[PBEsol] Ag2CuNbTe4 (P-42m) (remark: without LO-TO splitting): highest-frequency Γ mode without LO–TO splitting = 248 cm-1
[PET-MAD-S 1.6 (machine-learned potential)] GaN8Sc6Y (Cmmm) (remark: without LO-TO splitting): highest-frequency Γ mode without LO–TO splitting = 640 cm-1
[PBEsol] BrCl5Cs3Lu (P1) (remark: without LO-TO splitting): highest-frequency Γ mode without LO–TO splitting = 262 cm-1
[PBEsol] pyrochlore-type O7Sc2Si2, -2% (111) biaxial strain (remark: without LO-TO splitting): highest-frequency Γ mode without LO–TO splitting = 917 cm-1
[PBEsol] AlBNP (Pmm2), -2% biaxial strain in the (010) plane (remark: without LO-TO splitting): highest-frequency Γ mode without LO–TO splitting = 824 cm-1
[SevenNet-0 (machine-learned potential)] IrLu2Ni3 (R-3m), lattice fixed to that of Sc2IrNi3 (remark: without LO-TO splitting): highest-frequency Γ mode without LO–TO splitting = 300 cm-1
[PET-OMat-S (machine-learned potential)] CuNbRu2 (P4/mmm) (remark: without LO-TO splitting): highest-frequency Γ mode without LO–TO splitting = 216 cm-1
[PET-OMat-S (machine-learned potential)] GaMgRu (Pmmm) (remark: without LO-TO splitting): highest-frequency Γ mode without LO–TO splitting = 309 cm-1
[MACE-MPA-0 (machine-learned potential)] Ni3In2Sn (P6/mmm) (remark: without LO-TO splitting): highest-frequency Γ mode without LO–TO splitting = 224 cm-1
[HSE06] Cd2GaLiTe4 (I-42m) (remark: without LO-TO splitting): highest-frequency Γ mode without LO–TO splitting = 292 cm-1
[AM05] rock-salt OZn (Fm-3m), +0.5% uniaxial deformation along [001] (remark: without LO-TO splitting): highest-frequency Γ mode without LO–TO splitting = 254 cm-1 [expt.: unstrained OZn (P63mc): highest zone-centre phonon = 551.7 cm⁻¹ (single crystal, 10 K, inelastic neutron scattering)]
[PET-MAD-S 1.6 (machine-learned potential)] Al2As4In5P3 (R3m) (remark: without LO-TO splitting): highest-frequency Γ mode without LO–TO splitting = 430 cm-1
[LDA] SbSAt (P21/m) (remark: without LO-TO splitting): highest-frequency Γ mode without LO–TO splitting = 271 cm-1
[PBEsol] HgP2 (Pna21), -0.75% uniaxial deformation along [001] (remark: without LO-TO splitting): highest-frequency Γ mode without LO–TO splitting = 459 cm-1
[PBEsol] YAuAg (Cmcm) (remark: without LO-TO splitting): highest-frequency Γ mode without LO–TO splitting = 159 cm-1
[MACE-MPA-0 (machine-learned potential)] InO2V (R-3m) (remark: without LO-TO splitting): highest-frequency Γ mode without LO–TO splitting = 526 cm-1
[r²SCAN] WC-type CTa (P-6m2), shear strain of +2.25% between the [11-20] and [1-100] directions (remark: without LO-TO splitting): highest-frequency Γ mode without LO–TO splitting = 504 cm-1
[HSE06+D3] AgAsCO (P21/m) (remark: without LO-TO splitting): highest-frequency Γ mode without LO–TO splitting = 2023 cm-1
[LDA] As3Cd2PPbSn (P1) (remark: without LO-TO splitting): highest-frequency Γ mode without LO–TO splitting = 313 cm-1
[WC] CsLiZnO2 (I-4m2) (remark: without LO-TO splitting): highest-frequency Γ mode without LO–TO splitting = 523 cm-1
[r²SCAN] C3GeNb3Sn (Amm2) (remark: without LO-TO splitting): highest-frequency Γ mode without LO–TO splitting = 622 cm-1
[HSE06] BaRh2Sb (R-3m) (remark: without LO-TO splitting): highest-frequency Γ mode without LO–TO splitting = 213 cm-1
[PET-MAD-S 1.6+D3(BJ) (machine-learned potential)] S2Sb (C2/m), +0.5% (001) biaxial strain (remark: without LO-TO splitting): highest-frequency Γ mode without LO–TO splitting = 491 cm-1
[HSE06] C2Mo2SiTi (P63/mmc) (remark: without LO-TO splitting): highest-frequency Γ mode without LO–TO splitting = 727 cm-1